First-principles data

compound  symmetry  system  measured  theory  remark  result
stannite Cu2HgSnTe4  -  -1.5% (100) biaxial strain  -  HSE06  -  calculated minimum direct band gap 0.333 eV
mercury bromide HgBr  No. 139  -  -  HSE06+D3  -  calculated minimum direct band gap 3.576 eV; hole effective mass m<sub>h</sub>* harmonically averaged over directions 1.322 m0
Pb<sub>4</sub>Zn<sub>4</sub>Se<sub>7</sub>Te  No. 156  -  -  AM05  doubtful: the gap is so narrow that the bands may be crossed or inverted  calculated minimum direct band gap 0.695 eV
Sn<sub>4</sub>Hg<sub>2</sub>S<sub>3</sub>Te<sub>3</sub>  No. 6  at 4 GPa  -  HSEsol  -  calculated minimum direct band gap 0.863 eV
In<sub>5</sub>AlP<sub>5</sub>As  No. 156  cell parameters taken from In<sub>5</sub>AlP<sub>5</sub>Sb  -  r2SCAN  -  calculated minimum direct band gap 0.686 eV
indium tantalum oxide InTaO<sub>4</sub>  No. 1  -  -  revPBE0  -  calculated minimum direct band gap 5.388 eV
indium gallium sulfide InGaS<sub>3</sub>  No. 169  -4.5% [0001] uniaxial strain  unstrained InGaS3 (P61): band gap 2.73 eV (imaging spectroscopic ellipsometry)  HSE06  -  calculated minimum direct band gap 3.332 eV; ΔE vs. the undeformed cell 8.799 meV atom⁻¹; uniaxial normal stress (compression negative) -2.413 GPa
KNaZnCdSbAs  No. 156  -  -  HSE06  -  calculated minimum direct band gap 0.799 eV; optical transition energy (median) 3.570 eV